First-principles data

When Rb2Li4Ac2BiSb3 (Cm) is calculated with HSE06, the modulus of rigidity (Hill average) is 19.44 GPa, the Young's modulus E in the Hill approximation is 46.17 GPa, the ΔH_mix relative to RbLi2AcBi2 (P-3m1) and RbLi2AcSb2 (P-3m1) is 0.699 meV per atom, the Poisson's ratio (Voigt–Reuss–Hill average) is 0.188, the longitudinal acoustic velocity (polycrystalline average) is 3.107 km/s and the transverse sound velocity v_t of the polycrystalline aggregate is 1.927 km/s.
We ran SevenNet-0 (machine-learned potential) on NbWNi2Ge2 (Pmn21) and found that its modulus of rigidity (Hill average) is 35.60 GPa, its Young's modulus E in the Hill approximation is 100.7 GPa, its frequency of the highest optical mode at Γ in the computed cell is 252.7 cm⁻¹, its Poisson's ratio (Voigt–Reuss–Hill average) is 0.415, its longitudinal acoustic velocity (polycrystalline average) is 4.814 km/s and its transverse sound velocity v_t of the polycrystalline aggregate is 1.837 km/s.
In the lab, PbS (Fm-3m) shows a shear modulus of 31.9 GPa (295 K, Voigt-Reuss-Hill average of measured elastic constants). In the lab, PbS (cubic, Fm-3m) shows a Young's modulus of 84 GPa (polycrystal, 293 K). We ran PBEsol on lead sulfide (PbS) (No. 194) and found that its modulus of rigidity (Hill average) is 26.43 GPa, its Young's modulus E in the Hill approximation is 68.83 GPa, its elastic stiffness coefficient c11 is 75.46 GPa, its elastic stiffness coefficient c12 is 40.62 GPa, its elastic stiffness coefficient c13 is 47.08 GPa and its elastic stiffness coefficient c33 is 114.2 GPa.
We ran SevenNet-0 (machine-learned potential) on Co8Mn4Pb3Sb (No. 221) and found that its modulus of rigidity (Hill average) is 29.86 GPa, its Young's modulus E in the Hill approximation is 84.65 GPa, its frequency of the highest optical mode at Γ in the computed cell is 213.7 cm⁻¹, its ΔH_mix relative to MnCo2Pb (Fm-3m) and MnCo2Sb (Fm-3m) is 2.525 meV per atom, its Poisson's ratio (Voigt–Reuss–Hill average) is 0.418 and its longitudinal acoustic velocity (polycrystalline average) is 4.455 km/s.